{"formula": "monoclinic Pb3Cd2S2Te3", "sg": "Cm, No. 8", "xc": "r2SCAN meta-GGA", "hole eff. mass (directional harmonic avg.) [m0]": 0.301}
{"formula": "monoclinic Ge2SnSSe2", "sg": "C2, No. 5", "case": "56% unlike-species pairs, C2 ordering", "xc": "DFT-LDA", "energy relative to the Imm2 ordering [meV/atom]": -3.713}
{"formula": "orthorhombic Ag2O", "sg": "Pnma, No. 62", "xc": "optB88-vdW", "mean atomic volume [Å3/atom]": 14.9, "experimental value": "Ag2O (Pn-3m): volume = 17.98 Å³/atom (diffraction)"}
{"formula": "hexagonal RhCo3", "sg": "P-6m2, No. 187", "case": "in the FeCo3 lattice", "xc": "WC", "magnetization M [μ_B/atom]": 1.25}
{"formula": "monoclinic ordered PbS0.25Se0.75", "sg": "C2/m, No. 12", "xc": "MACE-MPA-0 (machine-learned potential)", "mean atomic volume [Å3/atom]": 29.5}
{"formula": "Ga2CS", "sg": "P-4m2", "case": "on the lattice of Al2CS", "xc": "AM05", "remark": "doubtful: the gap is so narrow that the bands may be inverted", "electron effective mass [m0]": 0.28}
{"formula": "Cu4Ag3Sn3", "sg": "P3m1", "xc": "r2SCAN meta-GGA", "formation energy from the elements [eV/atom]": 0.16}
{"formula": "hexagonal YIrAl", "sg": "P-62m, No. 189", "xc": "HISS", "computed energy gap [eV]": 0.00}